Computed values

Q: What does DFT-PBE give for Co2AlO4 (Fd-3m)?
A: The heat of formation is -1.52 eV/atom.

Q: What does DFT-PBE give for CaBeCoGe2 (P4/nmm)?
A: The heat of formation is -0.32 eV/atom.

Q: What does PBE+U give for RbNiVF6 (Imma)?
A: The heat of formation is -2.94 eV/atom.

Task: estimate the vdW-DF-cx result for PbHgO2 (Pmma) (remark: doubtful: it relaxed to a cell whose proportions differ from the given one's by over 8%).
Answer: heat of formation -0.79 eV/atom

Q: What does PBE+D3(BJ) give for bismuth bromide (P-3)?
A: The heat of formation is -0.97 eV/atom.
Measurements on BiBr3 (P21/c) find a formation enthalpy of -276 kJ/mol (at 298 K).

Task: estimate the DFT-PBEsol result for TaVN2 (Imm2).
Answer: heat of formation -1.56 eV/atom

Task: estimate the DFT-PBE result for Hf2ZrNbO8 (Pmm2).
Answer: heat of formation -3.19 eV/atom

Task: estimate the DFT-PBEsol result for lithium indium oxide (R-3m).
Answer: heat of formation -1.70 eV/atom

Q: What does PET-OMat-S (machine-learned potential) give for Na2H2NCl (Pm)?
A: The heat of formation is -0.58 eV/atom.

Q: What does DFT-r2SCAN give for HgCdSSe (Pmm2)?
A: The heat of formation is -0.51 eV/atom.

Task: estimate the MACE-MPA-0+D3(BJ) (machine-learned potential) result for ScNbO4 (Cmmm).
Answer: heat of formation -3.17 eV/atom

Task: estimate the DFT-r2SCAN result for BaAl2 (P4/nmm).
Answer: heat of formation -0.29 eV/atom

Q: What does optB88-vdW give for NbSTe (P-6m2) (remark: doubtful: it includes the strain energy of another functional's geometry)?
A: The heat of formation is -0.73 eV/atom.

Q: What does DFT-PBE give for W4AlC3 (P63/mmc)?
A: The heat of formation is 0.13 eV/atom.

Q: What does PBE+D3(BJ) give for AgAlTe2 (Amm2)?
A: The heat of formation is -0.09 eV/atom.

Task: estimate the DFT-PBEsol result for NaLiTa2O6 (R3).
Answer: heat of formation -2.71 eV/atom

Task: estimate the DFT-r2SCAN result for ordered ZrGe0.5Si0.5O4 (Cmmm) (remark: doubtful: it includes the strain energy of another functional's geometry).
Answer: heat of formation -2.86 eV/atom

Q: What does DFT-PBEsol give for MgSnCTe (R3m)?
A: The heat of formation is 0.55 eV/atom.

Q: What does PET-OMat-S (machine-learned potential) give for PtCo5Si3 (Amm2)?
A: The heat of formation is -0.37 eV/atom.

Q: What does AM05 give for HgMnS2 (Cm)?
A: The heat of formation is -0.33 eV/atom.

Task: estimate the rev-vdW-DF2 result for ordered MoS0.5Se0.25Te1.25 (Pm).
Answer: heat of formation -0.47 eV/atom

Q: What does MACE-MPA-0 (machine-learned potential) give for Sn5C4Ge (R3m) (remark: doubtful: it includes the strain energy of another functional's geometry)?
A: The heat of formation is 0.71 eV/atom.

Q: What does rev-vdW-DF2 give for Ga2NCl (P-6m2)?
A: The heat of formation is -0.40 eV/atom.

Task: estimate the DFT-PBEsol result for PtCoSi2 (Pmc21).
Answer: heat of formation -0.70 eV/atom

Q: What does DFT (LDA) give for GeSnC (P3m1)?
A: The heat of formation is 1.59 eV/atom.

Q: What does r2SCAN+rVV10 give for ordered HfS1.5Te0.25Se0.25 (Pm) (remark: doubtful: it includes the strain energy of another functional's geometry)?
A: The heat of formation is -1.71 eV/atom.

Q: What does PET-OMAD-S (machine-learned potential) give for Zr2Al3C4 (P63/mmc)?
A: The heat of formation is -0.52 eV/atom.

Task: estimate the DFT-r2SCAN result for VTe4 (C2/c) (remark: doubtful: it includes the strain energy of another functional's geometry).
Answer: heat of formation -0.16 eV/atom

Q: What does DFT-PBEsol give for Cd2STe (P4/mmm)?
A: The heat of formation is -0.30 eV/atom.

Q: What does DFT-PBE give for AuIn8Sb (C222)?
A: The heat of formation is -0.05 eV/atom.

Q: What does DFT-PBEsol give for CdHgZnS3 (P3m1)?
A: The heat of formation is -0.50 eV/atom.

Q: What does DFT-r2SCAN give for WHfO4 (P2/c) (remark: doubtful: it includes the strain energy of another functional's geometry)?
A: The heat of formation is -2.81 eV/atom.